{"compound": "AuPF2", "space_group": "I-42d, no. 122", "method": "r2SCAN+rVV10", "magnetic moment [μB/atom]": 0.00}
{"compound": "wurtzite LiF", "space_group": "P63mc", "method": "r2SCAN+rVV10", "volume [Å³/atom]": 9.7, "observed": "LiF (Fm-3m): volume 8.17 Å³/atom (diffraction)"}
{"compound": "HgTeO3", "space_group": "P2_1, no. 4", "method": "r2SCAN+rVV10", "magnetic moment [μB/atom]": 0.00}
{"compound": "Ti4InB2C2", "space_group": "R3m, no. 160", "method": "DFT (r2SCAN)", "formation energy [eV/atom]": -0.93}
{"compound": "YCdIn2", "space_group": "P4/mmm", "method": "DFT (PBE)", "magnetic moment [μB/atom]": 0.00}
{"compound": "KZr2Te3", "space_group": "P-6m2, no. 187", "method": "DFT (r2SCAN)", "remark": "the magnetic order is undecided", "largest atomic moment [μB]": 0.13, "magnetisation [T]": 0.04, "size of the spin polarisation at Fermi level [%]": 69, "lead of parallel spins over the best other order [meV per magnetic atom]": 2.5}
{"compound": "La2TeI2", "space_group": "R-3m, no. 166", "method": "r2SCAN, from the optical spectrum", "plasma energy of the free electrons [eV]": 2.75}
{"compound": "CaBiS2I", "space_group": "C2/m, no. 12", "method": "hybrid DFT (HSE06)", "calculated least direct gap [eV]": 2.46}
{"compound": "CsCuThSe3", "space_group": "Cmcm", "method": "r2SCAN+rVV10", "calculated band gap [eV]": 1.93}
{"compound": "Mg3Ag12Cd3Al2", "space_group": "R3, no. 146", "method": "DFT (r2SCAN)", "magnetic moment [μB/atom]": 0.00}
{"compound": "PdSiS", "space_group": "Pca2_1, no. 29", "method": "DFT (r2SCAN)", "volume [Å³/atom]": 16.4}
{"compound": "β-InSe", "method": "DFT (r2SCAN)", "electronic permittivity by r2SCAN": 7.08, "observed": "electronic permittivity 6.7 (β, in the basal plane, 298 K, Lorentz oscillator reflectance fit)"}